DFT results

## Li2Al3O4N in Cmc21
DFT-HSE06 results
calculated Eg (direct): 5.61 eV

## 2H-LiNbS2 in P63/mmc
DFT-HSE06 results
calculated Eg (direct): 1.99 eV

## 2H-PbI₂
DFT-HSE06 results
calculated Eg (direct): 2.88 eV
measured: band gap = 2.32 eV (298 K, direct)

## β-Li₃TaO₄
DFT-r2SCAN results
calculated Eg (direct): 5.22 eV
measured: smallest direct gap = 4.85 eV (diffuse reflectance)

## M'-type YTaO₄
DFT-HSE06 results
calculated Eg (direct): 6.15 eV
calculated density: 7.53 g/cc
energy relative to competing phases: -61 meV per atom
measured: YTaO4 (C2/c): band gap = 5.0 eV (transmittance); YTaO4 (M' monoclinic, P2/c): density = 7.55 g/cm³ (lightly doped phosphor)

## monoclinic OsSbSe in #14
DFT-HSE06 results
calculated Eg (direct): 1.93 eV

## ZrNI in C2/c
DFT-HSE06 results
calculated Eg (direct): 2.59 eV

## tetragonal double perovskite Cs₂AgAuCl₆
DFT-HSE06 results
calculated Eg (direct): 1.13 eV

## GaSeCl in Pnnm
HSE06+D3 results
calculated Eg (direct): 3.75 eV
calculated density: 4.15 g/cc
energy relative to competing phases: -33 meV per atom
measured: GaSeCl (phase not stated): density = 3.54 g/cm³

## TaO2F in P3121
DFT-HSE06 results
calculated Eg (direct): 4.85 eV
measured: TaO2F (perovskite-type with empty A site, Pm-3m): band gap = 4.1 eV (powder, diffuse reflectance)

## tetragonal Cs₂Au₂BrCl₅ in #107
DFT-HSE06 results
calculated Eg (direct): 1.09 eV

## rhombohedral CsTaF₆ in #148
DFT-HSE06 results
calculated Eg (direct): 8.73 eV

## MgCdIn4Se8 in F-43m
DFT-HSE06 results
calculated Eg (direct): 1.44 eV

## SrMg3O4 in I-42m
DFT-HSE06 results
calculated Eg (direct): 4.67 eV
calculated density: 3.60 g/cc

## trigonal Be₂Br₃F in #162
DFT-r2SCAN results
calculated Eg (direct): 5.98 eV

## NaCdSb in Pnma
DFT-HSE06 results
calculated Eg (direct): 0.62 eV

## monoclinic CsRbCoH₅ in #11
DFT-HSE06 results
calculated Eg (direct): 3.28 eV

## orthorhombic KMgScTe₃ in #63
DFT-r2SCAN results
calculated Eg (direct): 1.53 eV

## MoO2Cl2 in Cc
DFT-HSE06 results
calculated Eg (direct): 3.25 eV

## tetragonal Ba₃CaTi₄O₁₂ in #107
DFT-HSE06 results
calculated Eg (direct): 3.52 eV

## monoclinic Pb₂MoO₅ in #12
DFT-HSE06 results
calculated Eg (direct): 3.97 eV

## KAsF6 in R-3
DFT-HSE06 results
calculated Eg (direct): 8.42 eV

## spinel Sn₃N₄
DFT-HSE06 results
calculated Eg (direct): 1.64 eV
measured: band gap = 1.6 eV (γ, spinel, direct, approximate)

## monoclinic SnWO₄ in #14
DFT-HSE06 results
calculated Eg (direct): 3.25 eV
measured: SnWO4 (β, P213): optical gap = 2.91 eV (powder, microcubes)